Crystal; Space group; Case; Functional; Remark; Result; measured
Pb2SiN2Cl2; C2/m; at 6 GPa; rVV10; -; calculated direct band gap 2.411 eV; -
cubic ZrCo2; Fd-3m, No. 227; -; PBE; -; atomic volume 14 Å^3/atom; volume = 13.89 Å³/atom (diffraction)
tetragonal Hf3NbO8; P-4m2, No. 115; 6 GPa; PW91; doubtful; density of electronic states g(E) within roughly 0.4 eV on either side of the Fermi level 0.261 states/eV per atom; -
tetragonal Fe3Pt2Ni3; P4mm, No. 99; -; PBE; -; "density of electronic states g(E) within roughly 0.2 eV on either side of the Fermi level 0.849 states/eV per atom; DOS spin polarization near E_F -44.24 %; maximum atom-resolved spin moment 2.877 μB"; -
cubic NiCr2O4; Fd-3m, No. 227; [001] axis strained uniaxially by -1.5%; MACE-MPA-0 (machine-learned potential); -; atomic volume 11 Å^3/atom; unstrained NiCr2O4 (Fd-3m): volume = 10.24 Å³/atom (302 K, diffraction)
trigonal ordered W0.5Mo0.5S0.25Se1.75; P3m1, No. 156; (0001) biaxial strain, ε = -0.5%; PBE+D3(BJ); -; "m_h* (harmonic average over directions) 1.038 m₀; strain-induced change in total energy 0.792 meV atom⁻¹; avg. in-plane stress (+ = tension) -1.191 GPa"; -
MgZnSi2O6; R3; +1.5% biaxial strain in the (10-10) plane; PBEsol; -; atomic volume 9 Å^3/atom; -
orthorhombic KInOSe; Pmm2, No. 25; -; PBEsol; -; maximum distance from In to its first-shell neighbors 2.125 Å; -
orthorhombic CsAsBr4; Cmmm, No. 65; -; LDA; -; calculated direct band gap 1.538 eV; -
cubic Hf4CoIr3Sb4; P-43m, No. 215; [111] axis strained uniaxially by -3%; MACE-MPA-0 (machine-learned potential); -; atomic volume 20 Å^3/atom; -
KSr2AsCl2; P-6m2; -; HSE06; -; calculated bandgap 1.2 eV; -
Co2Mn5VO12; C2/m; -; r2SCAN; -; maximum atom-resolved spin moment 3.890 μB; -
rhombohedral ordered Zn0.5Cd0.5CO3; R-3, No. 148; -; HSE06@PBE; -; calculated direct band gap 6.088 eV; -
In2Ga3P5; R3m; -; PBEsol; -; atomic volume 22 Å^3/atom; -
zinc-blende CdS; F-43m, No. 216; 2 GPa; PBE; -; electron band mass 0.12 m₀; CdS (phase not stated) at ambient pressure: electron mass = 0.21 m_e (weighted average over directions)
trigonal YLuO3; P3m1, No. 156; (0001) biaxial strain, ε = +1.5%; HSE06@PBE; -; calculated direct band gap 5.730 eV; -
Nb2S5; C2; -; PBE; without LO-TO splitting; maximum zone-center phonon frequency (no LO-TO splitting) 435 1/cm; -
monoclinic ordered Ge1.5Si1.5N4; C2, No. 5; -3% (100) biaxial strain, out-of-plane dimension fixed; PBE; doubtful; m_h* (harmonic average over directions) 1.286 m₀; -
MnP-type FeAs; Pnma, No. 62; (001) biaxial strain, ε = -1.6%; MACE-MPA-0 (machine-learned potential); -; "strain-induced change in total energy 5.855 meV atom⁻¹; avg. in-plane stress (+ = tension) -4.682 GPa"; -
orthorhombic TaTi3Si4; Pmmm, No. 47; [001] axis strained uniaxially by +1%; PBEsol; -; "maximum distance from Si to its first-shell neighbors 2.898 Å; average transverse strain -0.432 %"; -
rhombohedral YSc3GaN5; R3m, No. 160; -; PET-MAD-S 1.6 (machine-learned potential); -; "arithmetic mean of the Voigt and Reuss shear moduli 117.7 GPa; VRH-averaged elastic modulus E 293.0 GPa; C11 374.4 GPa; C12 118.5 GPa; C13 84.32 GPa; C33 398.0 GPa"; -
layered Li2MnO3; C2/m; +3% biaxial strain in the (001) plane; mBJ; doubtful; m_h* (harmonic average over directions) 3.024 m₀; -
tetragonal ordered In0.5Ga0.5N; P-4m2, No. 115; -; PBEsol; -; "arithmetic mean of the Voigt and Reuss shear moduli 73.93 GPa; VRH-averaged elastic modulus E 192.0 GPa; C11 282.5 GPa; C12 60.42 GPa; C13 130.3 GPa"; -
cubic K4TiSe4; P-43m, No. 215; -; LDA; -; "arithmetic mean of the Voigt and Reuss shear moduli 10.03 GPa; VRH-averaged elastic modulus E 26.17 GPa; C11 44.24 GPa; C12 11.39 GPa; C44 7.13 GPa"; -